Simulation summary

formula; space group; method; E_f [eV/atom]; experiment
CsCl-type PdIn; -; PBEsol; -0.53; formation enthalpy = -122.8 kJ/mol (powder, 320 K, liquid-tin solution calorimetry)
Ca7ScAs2; R-3m; r2SCAN; -0.60; -
monoclinic Zr5Ta2Nb5O5N15; Cm; r2SCAN; -1.86; -
trigonal Mg8Ti3TaCO7N4; P3m1; r2SCAN; -2.39; -
trigonal SnBi2Sb2; P-3m1; r2SCAN; 0.01; -
orthorhombic PtSiS; Pca2_1; r²SCAN+rVV10; -0.84; -
tetragonal TiVC; I-42d; r2SCAN; -0.63; -
YMgIn3SnN6; P21; r2SCAN; -0.49; -
willemite-II Si3N4; I-43d; r²SCAN+rVV10; -1.25; Si3N4 (phase not stated): formation enthalpy = -787.8 kJ/mol (298.15 K)
monoclinic La5Mo2O12; C2; r²SCAN+U; -3.28; -
cubic Lu2ZnS4; Fd-3m; r²SCAN+rVV10; -1.92; -
cubic Na4Zn3V3O12Cl; P-43n; r2SCAN; -2.24; -